## HfAu4Ga in Cmmm
PET-MAD-S 1.6 (machine-learned potential) results
remark: without LO-TO splitting
highest optical phonon frequency at Γ: 156 1/cm

## scrutinyite (lead dioxide), +1.2% shear strain between [001] and [100]
PET-MAD-S 1.6 (machine-learned potential) results
remark: without LO-TO splitting
highest optical phonon frequency at Γ: 621 1/cm
expt.: unstrained PbO2 (P42/mnm): highest zone-centre phonon 653 cm⁻¹ (Raman)